DFT results

Q: What does r2SCAN+SOC give for orthorhombic Pb5Si3 in Amm2, #38?
A: The atomic volume is 32.2 Å³ per atom.

In experiments on LiGaSe2 (Pna21), the volume is 22.98 Å³/atom (diffraction).
Q: What does DFT-PBEsol give for LiGaSe2 in P-4m2?
A: The atomic volume is 22.7 Å³ per atom.

Task: estimate the PBEsol+DMFT result for orthorhombic MoRh2Pt in Cmmm, #65.
Answer: maximum dynamically screened moment of a d shell in the paramagnetic state 0.331 μ_B, max. instantaneous d moment 1.826 μ_B and effective mass enhancement 1.199

Task: estimate the hybrid DFT (HSE06) result for ScHf5 in P-62m.
Answer: average DOS within approximately ±0.4 eV of the Fermi level 0.534 states/eV per atom and maximum zone-centre vibrational frequency of the computational cell 219.5 1/cm

Q: What does DFT-PBEsol give for orthorhombic AgTlSe in Pnma, #62 (-2.4% isotropic strain within the (010) plane)?
A: The strain-induced change in total energy is 4.512 meV atom⁻¹ and the avg. in-plane stress (+ = tension) is -1.313 GPa.

Task: estimate the DFT-PBEsol result for monoclinic Al2BiPTe4 in P2/m, #10.
Answer: bulk modulus K 55 GPa

Task: estimate the HISS+SOC result for orthorhombic GeTe in Cmcm, #63.
Answer: average DOS within approximately ±0.2 eV of the Fermi level 0.107 states/eV per atom

Experimentally, PbCl2 (PbCl2 structure, Pnma) has a formation enthalpy of -359.6 kJ/mol, or -1.242 eV/atom.
Task: estimate the DFT (r2SCAN) result for cubic PbCl2 in Fm-3m, #225.
Answer: formation enthalpy -1.37 eV atom⁻¹

Q: What does hybrid DFT (HSE06) give for MgCu2SiSeTe3 in Cm?
A: The theoretical band gap is 1.65 eV.

Task: estimate the hybrid DFT (HSE06) result for tetragonal CsKLi2Te2 in P4mm, #99.
Answer: formation enthalpy -1.19 eV atom⁻¹

Q: What does DFT (r2SCAN) give for tetragonal BaAgGa3 in I4mm, #107 (remark: doubtful)?
A: The free-carrier plasma energy in the c direction is 4.446 eV.

Task: estimate the AM05 result for orthorhombic Mg2InHf3Ir6 in Immm, #71 (remark: doubtful: it includes the strain energy of another functional's geometry).
Answer: formation enthalpy -0.72 eV atom⁻¹